DFT results

The (100) surface of Mg2C3 [Pnnm] (13.2 Å film) was studied in HSE12s, where its calculated minimum direct band gap equals 2.025 eV. Within HSE06, Al3 Ga1 P1 Sb3(11-20) surface [R3m] (10.6 Å film) is found to have a calculated minimum direct band gap of 1.477 eV. Experiment gives bulk In2O3 (cubic, Ia-3) a band gap of 2.8 eV. Within HSE06, corundum-type In₂O₃(0001) surface [R-3c] (9.7 Å film) is found to have a calculated minimum direct band gap of 2.867 eV. Be1 S1 Te2 Zn2(10-10) surface [P6₃mc] (3.5 Å film) was studied in PBEsol, where its calculated minimum direct band gap equals 2.009 eV. Cd1 Pb3 Sn1 Te5(010) surface [Cm] (6.7 Å film) was studied in HISS, where its calculated minimum direct band gap equals 0.946 eV. Within HSE12s+SOC, Cd2 Se1 Te1 [Pmc2₁] is found to have a calculated minimum direct band gap of 1.277 eV. δ-Y₄Zr₃O₁₂ was studied in HSE06, where its calculated minimum direct band gap equals 5.690 eV. Al1 As3 In2(100) surface [C2] (6.3 Å film) was studied in r2SCAN, where its calculated minimum direct band gap equals 0.674 eV. Within HSE06+D3, a freestanding sheet of As1 Se2 [C2] (2 layers) is found to have a calculated minimum direct band gap of 2.454 eV. Within r2SCAN, Cd1 Mg2 Se4 Zn1(100) surface [I-42m] (5.9 Å film) is found to have a calculated minimum direct band gap of 1.156 eV. Hg1 S1 Se1 Zn1(110) surface [P222₁] (4.1 Å film) was studied in HSE06, where its calculated minimum direct band gap equals 2.708 eV. Experimentally, bulk MgGeO3 (Pbca) has an optical gap of 5.68 eV (polycrystal, 295 K, diffuse reflectance). Within HSE06, ilmenite-type MgGeO₃(10-11) surface (16.4 Å film) is found to have a calculated minimum direct band gap of 4.351 eV. Experiment gives bulk CuAlBr4 (P-42c) an optical gap of 4.39 eV (powder, diffuse reflectance onset). Within PBEsol+D3(BJ), α-CuAlBr₄(101) surface [P-42c] (15.0 Å film) is found to have a calculated minimum direct band gap of 2.801 eV. Br1 H1 I1 Y1 [P6₃mc] was studied in optB88-vdW, where its calculated minimum direct band gap equals 3.427 eV. The (11-20) surface of CsRbZn2P2 [P-3m1] (4.1 Å film) was studied in HISS, where its calculated minimum direct band gap equals 1.992 eV. Cu2 Na2 S4 Zr1(010) surface [C2/m] (5.5 Å film) was studied in HSE12s, where its calculated minimum direct band gap equals 1.454 eV. In experiments on KBiSe2 (alloy, Fm-3m), the band gap is 0.84 eV (diffuse reflectance). Within GW (G0W0@r2SCAN), KBiSe2 [R3m] is found to have a calculated minimum direct band gap of 2.189 eV. As2 Li4 Sr1(11-20) surface [R-3m] (10.9 Å film) was studied in HISS, where its calculated minimum direct band gap equals 1.873 eV. Within LDA, Pb6 S1 Te5(10-10) surface [P-3m1] (3.9 Å film) is found to have a calculated minimum direct band gap of 0.369 eV. Ba2 Hg1 P1 Sb1(100) surface [P2₁/m] (7.6 Å film) was studied in TASK, where its calculated minimum direct band gap equals 1.146 eV. The (100) surface of Ge2Si5 [C2/m] (15.7 Å film, hydrogen-capped) was studied in LDA, where its calculated minimum direct band gap equals 0.781 eV. Within HISS, F6 Sr1 Ti1(11-20) surface [R-3m] (14.3 Å film) is found to have a calculated minimum direct band gap of 7.825 eV. When bulk LiMgN (alloy, Fm-3m) is measured, the band gap is 3.3 eV. Within GW (G0W0@r2SCAN), the (110) surface of LiMgN [F-43m] (5.3 Å film) is found to have a calculated minimum direct band gap of 2.723 eV. Within r2SCAN, Cl4 Cs2 Mg1 [I4/mmm] is found to have a calculated minimum direct band gap of 5.815 eV. Within HISS, Cu2 S1 Se2 Sn1 [Cmc2₁] is found to have a calculated minimum direct band gap of 0.816 eV and a hole conductivity effective mass (directional harmonic mean) of 0.344 m0. The (11-20) surface of MgCd2S2Te [P3m1] (8.5 Å film) was studied in HSE06, where its calculated minimum direct band gap equals 2.398 eV. Cd1 In1 P1 S1 [R3m] was studied in HSE06, where its calculated minimum direct band gap equals 1.563 eV. Within HSEsol, a freestanding sheet of Pt2 Se5 Te1 Zr1 [Cm] (2 layers) is found to have a calculated minimum direct band gap of 1.218 eV. The (100) surface of K2HgGeSe4 [I-42m] (4.0 Å film) was studied in GW (G0W0@PBEsol), where its calculated minimum direct band gap equals 4.391 eV. In experiments on bulk S2 Sn1 (P-3m1), the smallest direct gap is 2.88 eV (optical measurement). Within r2SCAN+rVV10, a freestanding sheet of S2 Sn1 [R-3m] (1 layer) is found to have a calculated minimum direct band gap of 2.215 eV. Within r2SCAN, Ba1 Bi1 Li1(11-20) surface [P6₃/mmc] (7.5 Å film) is found to have a calculated minimum direct band gap of 0.339 eV. A freestanding sheet of S3 Sb6 Se2 Te4 [Cm] (1 layer) was studied in LDA, where its calculated minimum direct band gap equals 0.752 eV.